Computed values

With rev-vdW-DF2, we obtain for CdO2Sn in #36 (on the lattice of SnGeO2) an avg. NN distance rNN of 2.180 Å and an average distance from the Cd site to its 2 nearest neighbors of 2.389 Å.
With DFT (PBE), we obtain for Be7Nb3Ni4 in Cmcm a unit-cell parameter a of 2.967 Å, a unit cell dimension b of 20.47 Å and a cell length c of 10.06 Å.
Calculations on S2Se2TaW in #156 with DFT (LDA) yield a volume of 19 A^3/atom.
Calculations on Al2CaHfO6 in #155 (at 6 GPa) with DFT (PBEsol) yield a calculated VBM–CBM gap of 3.9 eV.
With DFT (PBEsol), we obtain for EuGeIn2Si in #107 a net spin moment of 1.4 μB/atom.
Calculations on VZrTiN3 in P3m1 with DFT (PBEsol) yield a formation enthalpy of -1.6 eV/atom.
With MACE-MPA-0 (machine-learned potential), we obtain for Hf4MoN5 in #166 a formation enthalpy of -1.5 eV/atom.
With DFT (LDA), we obtain for tungsten disilicide (WSi2) in #191 (remark: doubtful) an electronic density of states near the Fermi level (within about 0.2 eV) of 0.418 states/eV per atom.
Calculations on L12-ordered Fe3Pd (at 3 GPa) with DFT (PBEsol) yield an electronic density of states near the Fermi level (within about 0.2 eV) of 1.065 states/eV per atom, an average vF of 2.886 10⁵ m/s, a spin polarization near the Fermi level of -75.77 % and a maximum local spin moment of 2.771 Bohr magnetons.
With DFT (PBE), we obtain for HZO (HfZrO4) in #115 (+1% uniaxial strain along [001]) a calculated VBM–CBM gap of 4.3 eV.
Calculations on Hg5SeTe4 in #44 with PET-OMat-S (machine-learned potential) yield a volume of 36 A^3/atom.
Calculations on STeZn2 in #115 (-3% biaxial strain in the (001) plane) with GW (G₀W₀@PBE) yield a calculated VBM–CBM gap of 1.5 eV. When unstrained ZnS0.5Te0.5 (alloy) is measured, the band gap is 2.36 eV.
Calculations on MgO10P2Ti2 in #14 (+0.75% shear strain between [010] and [100]) with PET-OMat-S+D3(BJ) (machine-learned potential) yield an E(ε) − E(0) of 0.151 meV atom⁻¹ and a tangential stress of 0.536 GPa.
Calculations on CdP2 in Pna21 with AM05 yield a formation enthalpy of -0.1 eV/atom.
Calculations on beta′-AgCd with revPBE yield a volume of 20 A^3/atom. In the lab, it shows a volume of 18.46 Å³/atom (diffraction).
Calculations on gallium phosphide (GaP) with DFT (PBE) yield a volume of 21 A^3/atom. Experiment gives it a volume of 20.24 Å³/atom (diffraction).
With rev-vdW-DF2, we obtain for SiC in P-6m2 a unit-cell parameter a of 3.097 Å, a cell length c of 6.644 Å, a mass per unit volume of 2.413 g/cm3 and an avg. NN distance rNN of 1.788 Å. Experimentally, SiC (α (6H), P63mc) has a density of 3.2 g/cm³.
With PW91, we obtain for InN6Sc5 in #12 (-0.5% biaxial strain in the (100) plane) a calculated VBM–CBM gap of 0.5 eV.
With DFT (PBEsol), we obtain for CdS in P3m1 a calculated minimum direct band gap of 1.208 eV. Experimentally, CdS (P63mc) has a band gap of 2.4 eV (295 K).
Calculations on Ba2O6PbTi in #123 with DFT (PBE) yield a volume of 15 A^3/atom.
Calculations on AsIMg2 in #160 (-1.5% uniaxial strain along [11-20]) with GW (G₀W₀@PBEsol) yield a calculated minimum direct band gap of 1.543 eV.
With LAK, we obtain for Sn3SiO8 in Cmmm (remark: doubtful: it includes the strain energy of another functional's geometry) a formation enthalpy of -2.1 eV/atom.
Calculations on BiSbSeTe2 in R3m (+1.5% biaxial strain in the (0001) plane, other dimensions held) with PET-OMAD-S+D3(BJ) (machine-learned potential) yield a lowest zone-center optical phonon frequency (negative if imaginary) of 47.18 cm⁻¹.
Calculations on Ge2PdPt in #26 (on the lattice of PtNiGe2) with DFT (PBE) yield an avg. NN distance rNN of 2.471 Å and an average distance from the Pd site to its 6 nearest neighbors of 2.534 Å.
With PET-OMat-S (machine-learned potential), we obtain for S2Se2TeZn5 in #119 a GH of 27.71 GPa, a VRH Young's modulus of 71.53 GPa, an elastic constant C11 of 102.4 GPa, an elastic constant C12 of 24.63 GPa, an elastic constant C13 of 45.03 GPa and an elastic constant C33 of 78.42 GPa.
Calculations on Pb2ZrNbO6 in R3m with SevenNet-0 (machine-learned potential) yield a lowest zone-center optical phonon frequency (negative if imaginary) of -50.76 cm⁻¹.
Calculations on Au5Sb in #155 (-0.8% biaxial strain in the (0001) plane) with DFT (PBEsol) yield a unit-cell parameter a of 5.143 Å, a mass per unit volume of 16.97 g/cm3, an avg. NN distance rNN of 2.896 Å, a distance from antimony to the closest atom in its first coordination shell of 2.934 Å and a longest center-to-vertex distance in the Sb coordination polyhedron of 2.970 Å.
Calculations on half-Heusler NbRuSb with DFT (PBE) yield a unit-cell parameter a of 6.179 Å, a mass per unit volume of 8.891 g/cm3 and an avg. NN distance rNN of 2.675 Å. When it is measured, a = 6.137 Å (experimental value quoted from Evers et al.).
Calculations on CoRhNiAl3 in P4mm with DFT (LDA) yield a net spin moment of 0.0 μB/atom.
With DFT (PBE), we obtain for CoCuAl in P3m1 (on the lattice of CoAgAl) a net spin moment of 0.4 μB/atom.
With LAK, we obtain for TaReS2Se2 in R3m an electronic density of states near the Fermi level (within about 0.2 eV) of 0.622 states/eV per atom.
Calculations on Ge3Si in #187 (-3% uniaxial strain along [0001]) with PET-OMAD-S (machine-learned potential) (remark: without LO-TO splitting) yield a highest optical phonon frequency at Γ of 400 cm⁻¹.